Calculated properties

According to SevenNet-0 (machine-learned potential), Ni3CdN [Pm-3m] has a formation energy per atom of -0.07 eV atom⁻¹.
According to DFT-PBE, LiCo6Ge6 [P6/mmm] has an average volume per atom of 13.0 A^3/atom. In experiments on it, the volume is 13.12 Å³/atom (diffraction).
At the DFT-r2SCAN level, Ta3Si5 [P4/mmm] shows a formation energy per atom of 0.17 eV atom⁻¹.
At the rev-vdW-DF2 level, NbMoSe2Te2 [P-6m2] ((0001) plane strained biaxially by -1%) shows an a of 3.459 angstrom, a unit-cell parameter c of 13.35 angstrom, a ρ_calc of 7.224 g/cc, a mean nearest-neighbour distance of 2.664 angstrom, a minimum first-shell coordination distance d_min of Mo of 2.720 angstrom and a maximum first-shell Mo–neighbour separation r_max of 2.720 angstrom.
At the DFT-PBEsol level, Sr2ZrHfO6 [Amm2] (at a pressure of 6 GPa) (remark: doubtful) shows a hole effective mass (harmonic mean over directions) of 1.254 m_e.
At the optB88-vdW level, HfTiS4 [P-3m1] (-1.2% [0001] uniaxial strain) (remark: doubtful: the gap is so narrow that the bands may be inverted) shows a CBM effective mass of 0.78 m_e.
According to DFT-PBE, GaAlSb2 [R3m] has a formation energy per atom of -0.17 eV atom⁻¹.
According to DFT (LDA), Cs2S3 (dicesium trisulfide) [Cmc21] ((010) plane strained biaxially by -2%) has a calculated direct gap Eg,dir of 1.322 eV.
According to DFT-PBEsol, MgCd4Zn3O8 [Pm] (+1.2% [001] uniaxial strain) (remark: doubtful: the gap is so narrow that the bands may be inverted) has a CBM effective mass of 0.07 m_e.
According to PBE0@PBE, YGaAl2O6 [R32] (R32 order with 0% unlike pairs) has a calculated band-gap energy of 6.20 eV.
At the vdW-DF-cx level, Al6P5As [R3] shows an average volume per atom of 21.4 A^3/atom.
At the DFT-PBE level, MgTi2Co2 [P4/mbm] shows an a of 7.115 angstrom and a unit-cell parameter c of 2.871 angstrom.
At the GW (G0W0 from PBE) level, PbTiO3 (lead titanate) [Pm-3m] (fixed PbSnO3 cell) shows a calculated direct gap Eg,dir of 2.795 eV.
According to mBJ, GeTiO3 [Pm-3m] (remark: doubtful) has a CBM effective mass of 0.76 m_e.
According to WC, Fe3GaB [Pm-3m] (antiferromagnetic order between adjacent (111) planes) has a magnetic moment of 0.00 μ_B/atom.
According to DFT-r2SCAN, BaSrZr2O6 [Fm-3m] (remark: doubtful: it includes the strain energy of another functional's geometry) has a formation energy per atom of -3.62 eV atom⁻¹.
According to DFT-PBEsol, LiSbO2 [C2/c] has an average of the 6 shortest interatomic distances from the Li site of 2.262 angstrom.
According to PET-OMat-S (machine-learned potential), Ti3Sn [Cmcm] has an average volume per atom of 18.0 A^3/atom.
According to rev-vdW-DF2, Pb2SnI6 [P3m1] has an a of 4.541 angstrom, a unit-cell parameter c of 21.12 angstrom, a ρ_calc of 5.700 g/cc, a mean nearest-neighbour distance of 3.234 angstrom, a minimum first-shell coordination distance d_min of Sn of 3.210 angstrom and a maximum first-shell Sn–neighbour separation r_max of 3.210 angstrom.
At the HSE06@PBE level, NaAuC2N2 [R-3] shows a calculated direct gap Eg,dir of 2.059 eV.
At the DFT (LDA) level, LiCr2O4 [Fd-3m] shows a magnetic moment of 0.71 μ_B/atom.
According to DFT-PBE, FePt2Ni [P4/mmm] (+2% biaxial strain in the (110) plane) has an average DOS within approximately ±0.2 eV of the Fermi level of 0.867 states/eV per atom, a spin polarisation of the electronic states near the Fermi level of -55.35 %, a maximum spin magnetic moment on a single atom of 3.211 μ_B, an energy relative to the unstrained structure of 12.67 meV per atom and an average in-plane normal stress (+ tensile, − compressive) of 7.265 GPa.
According to DFT-PBE, Ru2PtNi [P3m1] has an average volume per atom of 13.7 A^3/atom.
At the DFT-PBEsol level, BaFI [P4/nmm] (fixed BaFBr cell) shows a softest optical mode frequency at q = 0 (negative if unstable) of 76.13 cm⁻¹, an orientationally averaged electronic relative permittivity εr,∞ of 4.250, a n_avg (long-wavelength limit, mean over directions) of 2.062 and a birefringence Δn (ne − no) of -0.055.
At the HSEsol level, MgFeO3 [R-3] ((0001) plane strained biaxially by +4.5%) shows a maximum spin magnetic moment on a single atom of 2.173 μ_B.
At the DFT-PBEsol level, cubic Laves phase LaIr2 (remark: doubtful) shows an average DOS within approximately ±0.2 eV of the Fermi level of 0.530 states/eV per atom.
According to DFT-HSE06, ScAlN2 [R-3m] (+2% uniaxial strain along [11-20]) has a calculated band-gap energy of 1.89 eV.
According to DFT-PBEsol, In2GaAlO6 [R3] ((0001) plane strained biaxially by +1%) has an a of 5.222 angstrom, a unit-cell parameter c of 13.91 angstrom, a ρ_calc of 6.407 g/cc, a mean nearest-neighbour distance of 1.973 angstrom, a minimum first-shell coordination distance d_min of Ga of 1.965 angstrom and a maximum first-shell Ga–neighbour separation r_max of 2.082 angstrom.
According to DFT (LDA), AgPbAs [P42/mmc] has an average DOS within approximately ±0.2 eV of the Fermi level of 0.255 states/eV per atom.
At the DFT-PBE level, Sc2O2Se [I4/mmm] (at a pressure of 15 GPa) shows a calculated band-gap energy of 1.34 eV.
At the SevenNet-l3i5 (machine-learned potential) level, Cs2Nb2I3Br3 [Amm2] ((001) plane strained biaxially by -0.5%) shows an average volume per atom of 40.2 A^3/atom.
According to vdW-DF-C09, SnSe (tin selenide) [Cmcm] has an average volume per atom of 26.5 A^3/atom. When SnSe (Fm-3m) is measured, the volume is 27.27 Å³/atom (diffraction).